Simulation summary

HSEsol predicts that AlB2-type MnB2 (remark: in its own antiferromagnetic order) has a magnetic moment of 0.00 μB/atom. Experimentally, MnB2 (P6/mmm) has a saturation moment per atom of 0.0833 μB (AlB2 type, bulk magnetic measurements).
LAK predicts that the gadolinium silicide Gd5Si3 (P63/mcm) has a lattice constant a of 8.670 Å and a lattice constant c of 6.459 Å. Experimentally, it has a = 8.51, c = 6.39 Å (Mn5Si3 type).
r²SCAN+D3 predicts that δ′-LiAl3 has a formation energy of -0.09 eV/atom.
LDA predicts that the scandium fluoride ScF3 (Pm-3m) has an electronic permittivity of 2.28.
PBE+D3 gives half-Heusler YNiSb a formation energy of -0.95 eV/atom.
revPBE, Reuss's bound, as under hydrostatic pressure predicts that the nickel silicide Ni2Si (Pnma) has a bulk modulus of 176 GPa. As measured, Ni2Si (Pnma) has a bulk modulus of 147 GPa (orthorhombic Pbnm, x-ray diffraction).
revPBE predicts that chalcopyrite ZnSnAs2 has an isotropic shear modulus of 29.7 GPa, an isotropic Young's modulus of 74.1 GPa, an isotropic Poisson's ratio of 0.249, an elastic constant C11 of 75.4 GPa, an elastic constant C12 of 35.9 GPa and an elastic constant C13 of 35.8 GPa. Experiment gives it a Young's modulus of 97.7 GPa.
RPBE predicts that spinel CdCr2Se4 has a longitudinal speed of sound of 4.15 km/s, a transverse speed of sound of 2.15 km/s and a Debye temperature of 248 K. Experimentally, it has a Debye temperature of 360 K (spinel, 90 K).
B3LYP predicts that tugarinovite (MoO2) has a calculated least direct gap of 0.78 eV.
r²SCANh gives intermetallic CeCoIn5 (P4/mmm) (remark: in its own antiferromagnetic order) a magnetic moment of 0.00 μB/atom.
r²SCANh predicts that 6H-perovskite Ba3ZnSb2O9 has a volume of 14.3 Å³/atom. In experiments on Ba3ZnSb2O9 (P63/mmc), the volume is 14.29 Å³/atom (diffraction).
optB88-vdW gives CsCl-type LuPd a formation energy of -0.96 eV/atom.
r²SCAN, corrected for spin-orbit coupling gives the barium mercury selenide BaHgSe2 (Pmc21) a formation energy of -1.37 eV/atom.
r²SCAN+rVV10 predicts that Pb4V2O4(Se2O5)(SeO3)4 (Fdd2) has a cohesive energy of 4.38 eV per atom.
B3LYP gives the zirconium chloride ZrCl4 (P2/c) (remark: it relaxed far from the starting structure) a lattice constant a of 10.008 Å, a lattice constant b of 11.791 Å, a lattice constant c of 6.430 Å and a cell angle β of 99.40 degrees. In experiments on it, a = 6.361, b = 7.407, c = 6.256 Å (X-ray diffraction, on the paper's own axes).
BLYP predicts that orthorhombic I (remark: it relaxed far from the starting structure; of the electrons alone, at long wavelengths) has a refractive index of 2.13 and a birefringence of 1.61. Experimentally, it has a refractive index of 3.34 (at 1800 nm).
optB86b-vdW gives the platinum selenide PtSe2 (P-3m1) a lattice constant a of 3.781 Å and a lattice constant c of 4.990 Å. Experiment gives it a = 3.732, c = 5.072 Å (CdI2 type).
optB88-vdW gives Ga2Sn2S5 (Pna21) a volume of 24.1 Å³/atom. As measured, it has a volume of 23.33 Å³/atom (diffraction).
r2SCAN gives Bi2Ge3O9 (P63/m) a formation energy of -1.65 eV/atom.
rev-vdW-DF2 gives rock-salt SnTe (Fm-3m) a volume of 32.4 Å³/atom. As measured, SnTe (Fm-3m) has a volume of 31.45 Å³/atom (diffraction).
PBEsol gives half-Heusler ZrCoSb (F-43m) an elastic constant C33 of 294 GPa, an elastic constant C44 of 73.0 GPa and an elastic constant C66 of 73.0 GPa.
PBEsol predicts that C14 ZrAl2 (P63/mmc) has a volume of 17.3 Å³/atom.
r²SCANh predicts that Cu3N (Pm-3m) (remark: the highest polar mode's) has a TO phonon at Γ of 675 cm⁻¹.
r²SCANh predicts that B4C (Cm) has an electronic permittivity of 6.56.
r²SCANh predicts that B1 CrN has an isotropic shear modulus of 209 GPa, an isotropic Young's modulus of 500 GPa, an isotropic Poisson's ratio of 0.198, an elastic constant C11 of 634 GPa, an elastic constant C12 of 97.3 GPa and an elastic constant C13 of 97.3 GPa. Measurements on CrN (Fm-3m) find a Young's modulus of 400 GPa (298 K). Measurements on CrN (Fm-3m) find a Poisson's ratio of 0.22 (film) and a C11 of 540 GPa (film, X-ray diffraction strain analysis of a polycrystalline coating).
r²SCANh predicts that As2O5 (P212121) has a calculated band gap of 3.61 eV.
PBEsol, harmonic, on the crystal relaxed again in that predicts that Be (P63/mmc) (remark: the same as without the splitting, since it has no polar mode) has a highest phonon at Γ with LO-TO splitting of 698 cm⁻¹.
PBEsol predicts that Sb2O5 (C2/c) has a lattice constant a of 12.728 Å, a lattice constant b of 4.832 Å, a lattice constant c of 5.464 Å and a cell angle β of 103.69 degrees. Experimentally, it has a = 12.65, b = 4.78, c = 5.42 Å (powder, X-ray diffraction, on the paper's own axes).
revPBE gives zincospiroffite (Zn2Te3O8) (remark: it relaxed far from the starting structure) an electronic permittivity of 3.70.
revTPSS gives intermetallic YAl2 (Fd-3m) a formation energy of -0.56 eV/atom. In the lab, it shows a formation enthalpy of -151 kJ/mol (298 K).
HSE06 gives berthierite (FeSb2S4) (Pnma) a Debye temperature of 228 K. Experiment gives it a Debye temperature of 247 K (orthorhombic berthierite, ceramic, calorimetric, heat capacity below 6 K).
B3LYP predicts that perovskite RbMnF3 (remark: in its own antiferromagnetic order) has a magnetic moment of 0.00 μB/atom.